Simulation summary

With SevenNet-0 (machine-learned potential), we obtain for Li4Ag8ZnGa3 (space group Pm-3m) a volume per atom of 16 Å^3/atom.

Calculations on wurtzite BN with PET-OMat-S (machine-learned potential) yield a volume per atom of 6 Å^3/atom. As measured, BN (F-43m) has a volume of 5.91 Å³/atom (diffraction).

With PET-OMat-S (machine-learned potential), we obtain for ordered GaSb$_{0.25}$P$_{0.75}$ (space group P$\bar{4}$3m, No. 215) a volume per atom of 23 Å^3/atom.

With r2SCAN+D3(BJ), we obtain for B3 MgSe a volume per atom of 26 Å^3/atom.

With DFT-PBE, we obtain for Cu$_4$MnCdSn$_2$S$_8$ (space group Amm2, No. 38) a volume per atom of 21 Å^3/atom.

With RPBE, we obtain for B2 LiMg a volume per atom of 21 Å^3/atom.

With GFN1-xTB (tight binding), we obtain for 4H diamond (C) a volume per atom of 6 Å^3/atom. When C (Fd-3m) is measured, the volume is 5.67 Å³/atom (323 K, diffraction).

With r2SCAN+D3(BJ), we obtain for MgSn3O4 (space group Pmm2) a volume per atom of 17 Å^3/atom.